In₂GaNAs₂ (P3m1, no. 156) | PBE | volume per atom: 23 Å³ per atom
ordered In₀.₅Al₀.₅N (P3m1, no. 156) | PBE | volume per atom: 13 Å³ per atom
TaNb₂W₃C₅ (Cm, no. 8), +2% (010) biaxial strain | PBEsol | volume per atom: 12 Å³ per atom
Pb₂BiTaO₆ (Amm2, no. 38), -0.5% (001) biaxial strain | MACE-MPA-0 (machine-learned potential) | volume per atom: 18 Å³ per atom
ordered Sn₀.₅Si₀.₅S₂ (Fmm2, no. 42) | PBE | volume per atom: 30 Å³ per atom
GeSb₂Te₄ (GST-124) (I-4m2, no. 119) | LDA | volume per atom: 31 Å³ per atom
4H-elemental silicon | PBEsol | volume per atom: 20 Å³ per atom; vs measured: Si (Fd-3m): volume 20.02 Å³/atom (diffraction)
HfTaGe₂ (P4/mmm, no. 123) | rev-vdW-DF2 | volume per atom: 19 Å³ per atom
ReCoSi₂ (P2₁, no. 4) | PET-OMat-S (machine-learned potential) | volume per atom: 13 Å³ per atom
ScInTe₃ (P3m1, no. 156) | PET-OMAD-S+D3(BJ) (machine-learned potential) | volume per atom: 31 Å³ per atom
Ti₂HfCN₂ (I4mm, no. 107), +2.4% (001) biaxial strain | PET-MAD-S 1.6 (machine-learned potential) | volume per atom: 11 Å³ per atom
ordered W₀.₅Mo₀.₅Te₂ (P-6m2, no. 187), +3% (0001) biaxial strain | rev-vdW-DF2 | volume per atom: 27 Å³ per atom
scheelite-type potassium tetraoxotechnetate(VII), P = 12 GPa | LDA | volume per atom: 13 Å³ per atom; vs measured: KTcO4 (I41/a) at ambient pressure: volume 16.99 Å³/atom (diffraction)
SiS2-type beryllium dichloride, +1% (100) biaxial strain | r2SCAN+D3(BJ) | volume per atom: 22 Å³ per atom; vs measured: unstrained BeCl2 (Ibam): volume 22.58 Å³/atom (diffraction)
InB2N2P (P3m1) | PET-OMAD-S (machine-learned potential) | volume per atom: 11 Å³ per atom
ordered In₀.₆₂₅Al₀.₃₇₅N (C2/m, no. 12), -0.5% (010) biaxial strain | r2SCAN | volume per atom: 11 Å³ per atom